Ag3TeO4F (P-43m) by HSE06 hybrid DFT -> average volume per atom 16.3 Å³ per atom
ErFe2Si2 (I4/mmm), ε_biax = +2% in the (001) plane by DFT (PBEsol) (remark: doubtful) -> c 9.303 Å, strain along the (001) plane normal -2.717 %; vs measured: unstrained ErFe2Si2 (I4/mmm): a = 3.882, c = 9.876 Å (293 K, powder diffraction)
TiNiAg (I4mm) by PET-OMat-S (machine-learned potential) -> elastic stiffness constant C$_{44}$ 68.59 GPa, ν$_{H}$ 0.322
ZnTl$_{2}$Se$_{4}$ (P-42m, #111) by DFT-LDA (remark: doubtful: it includes the strain energy of another functional's geometry) -> enthalpy of formation -0.27 eV/atom